Computed values

Task: estimate the TASK result for SnC [R3m].
Answer: calculated E_g 1.3 eV

Task: estimate the r2SCAN result for NbAg₃ [P4/nmm, tetragonal].
Answer: volume per atom 17 A^3/atom

Task: estimate the MACE-MPA-0+D3(BJ) (machine-learned potential) result for InSbSe₃ [P3m1, trigonal].
Answer: enthalpy of formation -0.4 eV atom⁻¹

Q: What does HSE06 give for LaZn₂SbAs [P4/nmm, tetragonal]?
A: The calculated E_g is 0.0 eV.

Q: What does SevenNet-l3i5 (machine-learned potential) give for CaCdPH [P63mc]?
A: The enthalpy of formation is -0.5 eV atom⁻¹.

Task: estimate the r2SCAN result for NbOs3 [Pm-3m].
Answer: K_0 345 GPa

Q: What does PBEsol give for YInTi₂O₇ [Imma, orthorhombic]?
A: The polycrystalline shear modulus in the Voigt-Reuss-Hill approximation is 79.75 GPa, the Hill Young's modulus E_H is 210.6 GPa, the Voigt-Reuss-Hill Poisson ratio ν_VRH is 0.320, the polycrystalline longitudinal sound velocity is 7.424 km s⁻¹ and the transverse wave speed c_T in a polycrystalline solid is 3.817 km s⁻¹.

Q: What does HSE06 give for ordered PbSr₀.₅Ca₀.₅Te₂ [P2/m, monoclinic]?
A: The calculated lowest direct band-gap energy E_dir is 2.069 eV and the hole eff. mass (directional harmonic avg.) is 0.324 m_e.

Task: estimate the SevenNet-0 (machine-learned potential) result for Ti₄InSn [P6̄m2, hexagonal].
Answer: polycrystalline shear modulus in the Voigt-Reuss-Hill approximation 20.83 GPa, Hill Young's modulus E_H 58.95 GPa, C11 155.5 GPa, C12 114.6 GPa, C13 83.79 GPa and C33 170.5 GPa

Task: estimate the MACE-MPA-0 (machine-learned potential) result for MgYRh₂Ga₂ [P3̄m1, trigonal].
Answer: volume per atom 18 A^3/atom

Task: estimate the PBEsol result for Ta₈Nb₂VMo [I4/mmm, tetragonal].
Answer: DOS within ~0.4 eV of E_F 1.277 states/eV per atom

Q: What does HSE06 give for ordered Ba₁.₅Ca₀.₅GeO₄ [P3̄m1, trigonal]?
A: The calculated E_g is 6.0 eV.

Task: estimate the rVV10 result for ordered Pb₂HgSe₂.₅Te₀.₅ [P3̄m1, trigonal].
Answer: DOS within ~0.4 eV of E_F 0.256 states/eV per atom

Task: estimate the SevenNet-l3i5 (machine-learned potential) result for Rb₂NaCrI₆ [P3̄m1, trigonal].
Answer: enthalpy of formation -1.1 eV atom⁻¹

Q: What does r2SCAN give for Al5Pt4Mn [P4/mmm]?
A: The total magnetic moment per atom is 0.2 μB per atom.

Task: estimate the BEEF-vdW result for Hf₃CrAl₂C₂ [P3m1, trigonal].
Answer: volume per atom 15 A^3/atom

Task: estimate the HSE06@PBE result for potassium hexaiodoplatinate(IV) [P4/mnc, tetragonal].
Answer: calculated lowest direct band-gap energy E_dir 1.432 eV
In experiments on it, the optical gap is 1.36 eV (powder).

Q: What does HSE06 give for Sc₂PdSb₃ [P4̄m2, tetragonal] (+0.75% (001) biaxial strain)?
A: The DOS within ~0.2 eV of E_F is 0.430 states/eV per atom.

Task: estimate the PET-OMat-S (machine-learned potential) result for Sn₃ZnS₄ [Pm3̄m, cubic].
Answer: K_0 56 GPa

Task: estimate the MACE-MPA-0 (machine-learned potential) result for Sr₂LuSbO₆ [C2/m, monoclinic].
Answer: polycrystalline shear modulus in the Voigt-Reuss-Hill approximation 75.82 GPa, Hill Young's modulus E_H 192.1 GPa, Voigt-Reuss-Hill Poisson ratio ν_VRH 0.267, polycrystalline longitudinal sound velocity 5.954 km s⁻¹, transverse wave speed c_T in a polycrystalline solid 3.359 km s⁻¹ and θ_D^el 461.2 K

Q: What does PBEsol give for Mn₄ZnGaC₂ [P6̄m2, hexagonal] (remark: doubtful: two programs disagree under PBEsol)?
A: The enthalpy of formation is -0.2 eV atom⁻¹.

Task: estimate the PBEsol result for AgBiTe [C2/c, monoclinic].
Answer: lowest q = 0 optical phonon frequency ν_opt (minus sign if imaginary) 24.92 1/cm

Q: What does r2SCAN give for AgCu₈ [P3̄1m, trigonal] (+0.5% strain applied along the [11̄00] axis)?
A: The volume per atom is 12 A^3/atom.

Task: estimate the r2SCAN result for V2RhPt [Cmmm].
Answer: DOS within ~0.2 eV of E_F 0.852 states/eV per atom, avg. Fermi velocity v_F 4.234 10⁵ m/s, polycrystalline shear modulus in the Voigt-Reuss-Hill approximation 128.1 GPa, Hill Young's modulus E_H 330.2 GPa, Voigt-Reuss-Hill Poisson ratio ν_VRH 0.289 and polycrystalline longitudinal sound velocity 5.978 km s⁻¹